## calcium mercury phosphide CaHg₂P₂ (space group I4/mmm, tetragonal)
PBE+D3(BJ) results
DOS within ~0.2 eV of EF: 0.407 states/eV per atom

## Co-Al-Pb compound Co₂AlPb₂ (space group P-3m1, trigonal)
DFT-PBE results
atomic volume: 20.0 Å3/atom

## Be3Cd4SeTe6 (space group Cm)
PBE+D3 results
directionally averaged hole effective mass (harmonic mean): 0.297 m_e

## WSeS (tungsten sulfide selenide), two-dimensional structure
DFT-PBEsol results
remark: doubtful: it includes the strain energy of another functional's geometry
E_f: -0.74 eV/atom

## Cu5Ni2Pt (space group Pm), at 6 GPa
DFT-PBEsol results
DOS within ~0.2 eV of EF: 0.667 states/eV per atom

## Sr-Zn compound SrZn₁₃ (space group Fm-3c, cubic), -1% biaxial strain in the (001) plane
DFT-PBEsol results
density ρ: 7.288 g/cm3
mean distance to the closest neighbouring atom: 2.567 Å
shortest Zn–X distance (X in the first shell): 2.490 Å
largest Zn–ligand distance in the first coordination shell: 2.912 Å
ε⊥ (normal to the (001) plane): 0.481 %

## tungsten molybdenum selenide WMoSe₄, two-dimensional structure, +2.25% uniaxial strain in its plane, at right angles to a shortest lattice vector, other dimensions held
GFN1-xTB (tight binding) results
lowest q = 0 optical phonon frequency ν_opt (minus sign if imaginary): 87.24 cm-1

## TaMoCN (space group P3m1)
WC results
remark: doubtful: it includes the strain energy of another functional's geometry
E_f: -0.69 eV/atom

## FeMnSSe, two-dimensional structure, +2.4% uniaxial strain in its plane, at right angles to a shortest lattice vector
DFT-PBEsol results
remark: doubtful
unit-cell parameter a: 3.625 Å
unit-cell parameter b: 3.732 Å
mean distance to the closest neighbouring atom: 2.246 Å
vertical distance between the top and bottom atoms: 2.695 Å
shortest S–X distance (X in the first shell): 2.209 Å
largest S–ligand distance in the first coordination shell: 2.213 Å

## Bi₂LuO₄Cl (space group P4/mmm, tetragonal), -1% biaxial strain in the (001) plane
DFT-PBE results
atomic volume: 16.6 Å3/atom
experiment: unstrained Bi2LuO4Cl (P4/mmm): volume = 16.18 Å³/atom (diffraction)

## MoC (molybdenum monocarbide) (space group P6₃/mmc, hexagonal)
DFT-PBEsol results
E_f: -0.07 eV/atom
experiment: MoC (phase not stated): formation enthalpy = -8.368 kJ/mol (298 K)

## tungsten molybdenum telluride WMoTe₄ (space group P-6m2, hexagonal), +1.6% uniaxial strain along [1-100]
PBE0@PBE results
calculated bandgap energy: 1.73 eV

## magnesium gallium aluminum oxide Mg₂GaAl₃O₈ (space group C2/m, monoclinic), -2.4% biaxial strain in the (100) plane, other dimensions held
DFT (LDA) results
remark: doubtful
directionally averaged hole effective mass (harmonic mean): 1.663 m_e

## ZrTiCaSrO₆ (space group F-43m, cubic)
DFT-r2SCAN results
remark: doubtful
directionally averaged hole effective mass (harmonic mean): 1.235 m_e

## eta-Hf₃N₂, +2% uniaxial strain along [0001]
DFT-PBE results
DOS within ~0.2 eV of EF: 0.331 states/eV per atom
elastic strain energy: 5.619 meV per atom
uniaxial stress σ (positive in tension): 6.394 GPa

## In3GaSe4 (space group P3m1), -2% uniaxial strain along [1-100]
PBE0@PBE results
calculated lowest direct bandgap: 1.765 eV

## half-Heusler NiMnSb (space group F-43m)
DFT-PBEsol results
unit-cell parameter a: 5.820 Å
density ρ: 7.930 g/cm3
mean distance to the closest neighbouring atom: 2.520 Å
experiment: a = 5.93 Å (half-Heusler), density = 7530 kg/m³, or 7.53 g/cm³ (C1_b half-Heusler)

## spinel CdLu₂Se₄, +1.5% biaxial strain in the (110) plane, other dimensions held
HSE06@PBE results
calculated lowest direct bandgap: 1.450 eV

## alpha-cristobalite-like CO2 (space group P41212)
DFT-PBEsol results
directionally averaged hole effective mass (harmonic mean): 1.401 m_e

## Mn-Al compound Mn₃Al (space group Fm-3m, cubic)
DFT (LDA) results
remark: not the ground state
DOS within ~0.2 eV of EF: 1.564 states/eV per atom
average vF: 1.727 10⁵ m/s
spin polarization P close to the Fermi level: 23.44 %
largest single-site spin moment (m_max): 0.620 μB

## magnesium copper vanadium oxide MgCu₂VO₄ (space group P-6m2, hexagonal)
AM05 results
remark: doubtful
DOS within ~0.2 eV of EF: 0.193 states/eV per atom

## B3P2As (space group Cmc21)
SevenNet-l3i5 (machine-learned potential) results
E_f: -0.27 eV/atom

## CSi₃ (space group P3m1, trigonal), -1.2% uniaxial strain along [0001]
DFT-PBEsol results
average transverse strain: 0.568 %

## Cu2AgSn (space group Fm-3m)
SevenNet-l3i5 (machine-learned potential) results
remark: without LO-TO splitting
ω_max(Γ): 143 cm-1